First-principles data

GaCuCl4 (space group P-42c, #112)
functional: r2SCAN meta-GGA
remark: signs depend on the cell's orientation
Pockels coefficient (r41): -3.31 pm/V
Pockels coefficient (r63): -1.75 pm/V

ZnEuAsF (space group P4/nmm, #129), temp. 300 K
functional: r2SCAN meta-GGA
frequency below which heat is carried in 100 nm grains (50%): 62 cm-1
frequency below which heat is carried in 100 nm grains (90%): 228 cm-1

BeSiSb2 (space group I-42d, #122)
functional: r2SCAN meta-GGA
remark: signs depend on the cell's orientation
second-harmonic coefficient (d14): 50.0 pm/V

CuPO3 (space group R-3, #148), n-type carriers
functional: r²SCAN + spin-orbit coupling
Seebeck coefficient at 300 K (doping 1e+18 per cm³): -486 μV/K
Seebeck coefficient at 300 K (doping 1e+19 per cm³): -291 μV/K
Seebeck coefficient at 300 K (doping 1e+20 per cm³): -118 μV/K
Seebeck coefficient at 300 K (doping 1e+21 per cm³): -25 μV/K

AlY3O6 (space group R-3, #148), holes in the valence band
functional: r²SCAN + spin-orbit coupling
Seebeck coefficient at 300 K (doping 1e+18 per cm³): 700 μV/K
Seebeck coefficient at 300 K (doping 1e+19 per cm³): 502 μV/K
Seebeck coefficient at 300 K (doping 1e+20 per cm³): 305 μV/K
Seebeck coefficient at 300 K (doping 1e+21 per cm³): 116 μV/K

SnSrSeS (space group Pmm2, #25), holes in the valence band
functional: HSE06 + spin-orbit coupling
Seebeck coefficient at 900 K (doping 1e+18 per cm³): 252 μV/K
Seebeck coefficient at 900 K (doping 1e+19 per cm³): 306 μV/K
Seebeck coefficient at 900 K (doping 1e+20 per cm³): 163 μV/K

Na2PdSe2O8 (space group P-1, #2)
functional: r2SCAN meta-GGA
volume: 14.9 Å³/atom
expt.: volume 14.77 Å³/atom (193 K, diffraction)

AgMg2GaTe4 (space group I-42m)
functional: r²SCAN and r²SCAN+rVV10
remark: signs depend on the cell's orientation
Pockels coefficient (r63): 3.75 pm/V
Pockels coefficient (r41): 3.43 pm/V

TiP2Se6 (space group R3, #146), temp. 600 K
functional: r²SCAN+rVV10
lattice thermal conductivity within one 100 nm grain (a): 1.9 W/(m K)
lattice thermal conductivity within one 100 nm grain (b): 1.9 W/(m K)
lattice thermal conductivity within one 100 nm grain (c): 0.40 W/(m K)

PbSe2 (space group Pa-3), electrons
functional: r²SCAN + spin-orbit coupling
remark: The undoped crystal's own electrons and holes change the coefficient by 10 μV/K or more up to 10¹⁹ per cm³ at 600 K and up to 10²⁰ at 900 K, and the second set's often at heavier doping and lower temperature too. Those values, of which some even have their sign reversed, hang on the gap, and on giving electrons and holes the same relaxation time. r2SCAN usually makes a gap too narrow. HSE06 gives these bands a gap of 0.32 eV
Seebeck coefficient at 600 K (doping 1e+18 per cm³): 41 μV/K
Seebeck coefficient at 600 K (doping 1e+19 per cm³): -210 μV/K
Seebeck coefficient at 600 K (doping 1e+20 per cm³): -241 μV/K
Seebeck coefficient at 600 K (doping 1e+21 per cm³): -137 μV/K

Ir2SrP2 (space group P3221, #154)
functional: r2SCAN meta-GGA
mean on site force constant (Sr): 95 N/m
mean on site force constant (Ir): 254 N/m
mean on site force constant (P): 251 N/m

MnV2Se2S2 (space group C2/m)
functional: r2SCAN meta-GGA
nearest neighbours (V–Se): 2.47 Å
nearest neighbours (V–S): 2.51 Å
nearest neighbours (Mn–S): 2.61 Å